Simulation summary

At the DFT-r2SCAN level, ZrTiNbN3 (P3m1) (remark: doubtful: it includes the strain energy of another functional's geometry) shows an energy of formation of -1.64 eV per atom.
According to DFT-PBEsol, AlBN2 (Cm) has a lattice constant a of 11.27 Å, a lattice constant b of 2.667 Å, a lattice constant c of 4.900 Å, a density of 3.161 g/cm³, a mean distance to the nearest neighbour of 1.587 Å and a β of the conventional cell of 110.1 °.
As measured, C (Fd-3m) has a volume of 5.67 Å³/atom (293 K, diffraction). At the non-SCC DFTB+LJ (tight binding) level, C (Ia-3) shows a volume of 5.9 Å³ per atom.
According to PW91, a (1 1 1)-oriented surface of diamond cubic Si (6.3 Å film, hydrogen-capped) has an electron affinity of 3.55 eV.
According to DFT-PBE, a (0 0 1)-oriented surface of TiAu4 (I4/m) (4.0 Å film) has a work function of 4.73 eV.
According to DFT-PBEsol, a neutral Mo-on-Se antisite in a sheet of MoSe2 (under -1% of biaxial strain in its plane, 36-atom cell) (remark: doubtful) has a calculated widest gap near the Fermi level of 0.516 eV.
According to DFT-PBE, a (1 1 0)-oriented surface of beta-CsCl (12.2 Å film) has an electron affinity of 1.24 eV.
Experimentally, Sb2S1.5Se1.5 (alloy, Pnma) has a band gap of 1.33 eV (nanostructure, optical absorption). At the PBE+D3(BJ) level, a Te(Se) center (5-fold site) in ordered Sb2S1.5Se1.5 (Pmc2_1) (1 in 12) shows a calculated widest gap near the Fermi level of 0.834 eV and a calculated gap between filled and empty levels of 0.834 eV.